Computed values

When the (102) facet of dicopper sulfide (Cu2S) (P4_32_12, #96) is calculated with the study of adsorption in HSE06 (starting from r2SCAN's structures) (remark: at this coverage), the adsorption energy of H by HSE06 is 0.88 eV. When Cl8Cs2Sr3 (P-1, #2) (NM calculation) is calculated with r2SCAN+rVV10, the volume is 36 Å³ per atom. We ran r2SCAN meta-GGA on a Fe4HfMn(100) slab (F-43m, #216) and found that its surface energy is 2.4 J/m². We ran r2SCAN meta-GGA on tantalum tetratelluride (TaTe4) (P4/ncc, #130) and found that its bulk modulus is 39 GPa. When Fe2O11V3Zn (P-1, #2) is calculated with r2SCAN+U, the density is 4.03 g/cm³ and the energy above competing phases is 18 meV/atom. We ran r2SCAN+rVV10 on potassium hexabromohafnate (K2HfBr6) (P2_1/c, #14) and found that its depth of the self-trapped hole's level is 2.31 eV, its hole self-trapping energy is 0.82 eV and its hole hopping barrier is 0.325 eV. We ran r2SCAN meta-GGA on chalcopyrite beryllium silicon nitride and found that its volume is 8 Å³ per atom. When BeSiN2 (Pna21) is measured, the volume is 8.36 Å³/atom (diffraction). We ran r2SCAN+D4 on bismuth arsenide (BiAs) (R3m, #160) and found that its density is 8.41 g/cm³, its energy above competing phases is -44 meV/atom and its states at Fermi level is 0.02 per eV per atom. When Co2Ga3Sc (Cmcm, #63) is calculated with r2SCAN meta-GGA, the density is 7.05 g/cm³, the energy above competing phases is 75 meV/atom, the cohesive energy is 4.01 eV/atom and the states at Fermi level is 0.48 per eV per atom. We ran r2SCAN+U on quadruple perovskite Cu3O12Sn4Sr and found that its net magnetic moment is 0.1 μB per atom. When Au3Sn4 (R-3m, #166) is calculated with r2SCAN+rVV10, the elongation of the equilibrium shape is 1.09, the flatness of the equilibrium shape is 1.01, the mean surface energy of the equilibrium shape is 0.726 J/m², the formation energy of a 5 nm particle is 0.030 eV per atom and the sphericity of the equilibrium shape is 0.95. When O6Sc3Y (P2_1/m, #11) is calculated with HSE06 hybrid DFT, the calculated least direct gap is 4.26 eV. We ran r2SCAN meta-GGA on IrRu5 (P-62m, #189) and found that its elongation of the equilibrium shape is 1, its flatness of the equilibrium shape is 1.07, its share of the equilibrium shape on its main form of face is 43 %, its mean surface energy of the equilibrium shape is 3.159 J/m², its formation energy of a 5 nm particle is 0.298 eV per atom and its sphericity of the equilibrium shape is 0.96. When the (10-10) surface of WRu7 (P-6m2) is calculated with r2SCAN meta-GGA, the surface energy is 3.0 J/m². We ran the study of doping limits (r2SCAN+rVV10, against HSE06's band edges) on Mg4CdTe5 (P3m1) and found that its n-type doping limit below the conduction-band bottom is 0.206 eV. When silver orthothiophosphate (Ag3PS4) (Pmn2_1, #31) is calculated with HSE06 hybrid DFT, the calculated band gap is 2.2 eV. When Ag3PS4 (Pmn21) is measured, the band gap is 2.43 eV (powder, diffuse reflectance).